formula; symmetry; system; functional; remark; result; experiment
AlInGa2Sb4; P222; 1 + 1 superlattice; PET-OMat-S (machine-learned potential); -; V/N 25 Å3/atom; -
FeCoPt4Ni2; Pmmm; (1+1) SL; r2SCAN; doubtful: it includes the strain energy of another functional's geometry; ΔHf -0.2 eV atom⁻¹; -
MnNiSTe; P3m1; -; PBE; doubtful; magnetic moment 0.8 μ_B/atom; -
TiW2; Fmmm; -; PBE; -; calculated electronic band gap 0.0 eV; -
InSbSe2Te; -; sheet; HSE06; -; calculated Eg (direct) 1.545 eV; -
ordered W0.5Mo0.5Se0.5S0.5Te; P3m1; (1+1) SL; HSE06@PBE; -; calculated electronic band gap 0.9 eV; -
Cs2LiBi; Cmcm; -; HSE06@PBE; -; calculated electronic band gap 1.0 eV; -
CdBr2; -; atomically thin sheet, two monolayers in the same orientation, bromine above cadmium; LDA+SOC; -; calculated Eg (direct) 2.614 eV; -
MnS2; -; atomically thin sheet, two monolayers in the same orientation, sulfur above manganese; LDA; -; E_vac − EF 6.0 eV; -
Ni2GeAl; P4/mmm; -; LDA; -; density of electronic states g(E) within roughly 0.4 eV on either side of the Fermi level 0.385 states/eV per atom; -
rutile GeO2; P4_2/mnm; -; HSE06; -; calculated electronic band gap 3.5 eV; band gap 4.68 eV (rutile, 10 K, optical absorption)
GaSe; -; sheet, two layers, turned 180°, Se over Se; rVV10; -; electron affinity 4.2 eV; -
PtO2; -; atomically thin sheet, two monolayers stacked with a 180° twist, oxygen above oxygen; HSE06@PBE; -; calculated electronic band gap 3.1 eV; -
ordered W0.5Mo0.5SeS; P-6m2; (2+2) SL; optB86b-vdW; -; electron effective mass m* 0.64 m_0; -
ordered AlAs0.5P0.5; P4/mmm; (1+1) SL; SCAN; doubtful: it includes the strain energy of another functional's geometry; ΔHf -0.3 eV atom⁻¹; -
ordered Zn0.5Cd0.5Te; P-4m2; -; PBE; doubtful: it includes the strain energy of another functional's geometry; ΔHf -0.4 eV atom⁻¹; -
PdNiSi2; Pmn2_1; -; PBEsol; -; V/N 13 Å3/atom; -
Ti2TaNbSi2Ge2; Pmm2; 1 + 1 superlattice; AM05; -; ΔHf -0.4 eV atom⁻¹; -
InB2P2As; I-4m2; -; PBEsol; -; calculated electronic band gap 0.0 eV; -
GeSnO4; P21/m; -; HSEsol; -; calculated electronic band gap 3.0 eV; -
YAlSi; Cmcm; -; PW91; -; density of electronic states g(E) within roughly 0.4 eV on either side of the Fermi level 0.305 states/eV per atom; -
InAlAsBi; Pmm2; -; PBEsol; -; V/N 30 Å3/atom; -
Zr3Nb3Hg2; R32; (1+1) SL; SevenNet-0 (machine-learned potential); -; Debye temperature from elastic wave velocities 206.1 K; -
ordered Hf0.5Zr0.5O2; I-4m2; (1+1) SL; PBE; -; V/N 14 Å3/atom; -
NaAgCl2; Pmmm; 3 + 3 superlattice; PBEsol; -; electron effective mass m* 0.35 m_0; -
Cd2MnNiO4; P3m1; (2+2) SL; optB88-vdW; not the ground state; magnetic moment 0.8 μ_B/atom; -
Fe2SbSe; P-6m2; -; PBEsol; -; "density of electronic states g(E) within roughly 0.4 eV on either side of the Fermi level 0.997 states/eV per atom; spin polarisation in the vicinity of the Fermi level -32.03 %; maximum spin magnetic moment on a single atom 1.250 μ_B"; -
ordered Zr0.5Ti0.5; P-3m1; (2+2) SL; PBEsol; -; density of electronic states g(E) within roughly 0.4 eV on either side of the Fermi level 1.193 states/eV per atom; -
fcc Ca; Fm-3m; -; PBEsol; -; "lattice parameter along the a axis 5.456 Å; volumetric mass density 1.639 g cm⁻³; mean nearest-neighbor separation 3.858 Å; average bond length from Ca to its 12 closest atoms 3.858 Å"; a = 5.582 Å (face-centered cubic, 298 K), density 1.55 g/cm³ (α, 300 K)
LaScLu2O6; P3m1; (1+1) SL; PBE; -; electron effective mass m* 1.62 m_0; -